DFT results

DFT-PBEsol predicts that a (100)-oriented surface of PrNi2B2C (space group I4/mmm) (film 7.2 angstroms in thickness) has a net magnetic moment μ of 0.36 Bohr magnetons per atom.
DFT-PBEsol predicts that H(i)^{0} in tetragonal SrC2 (space group I4/mmm) (24-atom host supercell, C-rich regime) (remark: doubtful: it includes the strain energy of another functional's geometry) has a ΔE_f of 0.34 eV.
DFT-PBEsol predicts that a (010)-oriented surface of In2GaAl2P5 (space group Cm) (film 4.0 angstroms in thickness) has an ionization potential of 5.70 eV.
DFT (LDA) gives MgZnO2 (space group Cmmm) an atomic volume of 12.0 A^3/atom.
DFT-PBE predicts that Sn2PbS2Se (space group Cmcm) has an atomic volume of 26.6 A^3/atom.
MACE-MPA-0 (machine-learned potential) gives a neutral Sn-on-Ag antisite (site 1 of 2) in epsilon-Ag3Sn (space group Pmmn) (32-atom cell, Ag-rich) a ΔE_f of 0.54 eV.
DFT-r2SCAN predicts that a (111)-oriented surface of CuAl3 (space group Pm-3m) (film 11.4 angstroms in thickness) has a vacuum work function of 4.00 eV.
DFT-PBEsol gives Ni3Sn-type LaAl3 (space group P63/mmc) a density of 4.212 g/cm^3, a mean nearest-neighbor separation of 2.872 Å, a unit-cell parameter a of 6.611 Å, a c-axis length of 4.580 Å and a mean nearest-neighbour (NN) distance of lanthanum for a coordination number of 12 of 3.255 Å. In the lab, it shows a density of 4.12 g/cm³ (X-ray density) and a = 6.667, c = 4.616 Å (hexagonal, precipitate in Ti alloy).
rev-vdW-DF2 predicts that a (001)-oriented surface of Hf2TiN3 (space group Immm) (film 14.0 angstroms in thickness) has a near-Fermi-level density of states (DOS, window half-width ≈ 0.2 eV) of 0.501 states/eV per atom.
vdW-DF predicts that P substituting for N in HfZrN2 (space group P-6m2) (1 in 18) has a near-Fermi-level density of states (DOS, window half-width ≈ 0.4 eV) of 0.248 states/eV per atom.
DFT-PBEsol gives As(Ge) in Si2CGe (space group P-4m2) (site fraction 1/8) a near-Fermi-level density of states (DOS, window half-width ≈ 0.4 eV) of 0.145 states/eV per atom.
DFT-r2SCAN predicts that a (110)-oriented surface of LiRuIn2 (space group Fm-3m) (film 4.5 angstroms in thickness) has a near-Fermi-level density of states (DOS, window half-width ≈ 0.2 eV) of 0.584 states/eV per atom.
DFT-PBEsol predicts that a neutral N vacancy (next to 6 Sc) in Sc3TiN4 (space group Pm-3m) (32-atom cell) has an average outward relaxation of the first-neighbor shell around the defect of 0.062 Å and a max. displacement of host atoms of 0.062 Å.
optB88-vdW predicts that Ta6NiZn (space group Pm-3) (remark: doubtful) has a near-Fermi-level density of states (DOS, window half-width ≈ 0.4 eV) of 1.060 states/eV per atom.
vdW-DF gives beta-GaN a computed bandgap of 1.76 eV. When it is measured, the band gap is 3.28 eV.
DFT-r2SCAN gives Cd(Se)^{0} (site 1 of 2) in Cd5S3Se2 (space group Cm) (30-atom host supercell) (remark: doubtful: the moment doesn't fit the electron count, so bands are partly filled on this k-mesh) a cell spin magnetic moment of 0.631 μB and a highest spin magnetic moment among all atomic sites of 0.079 μB.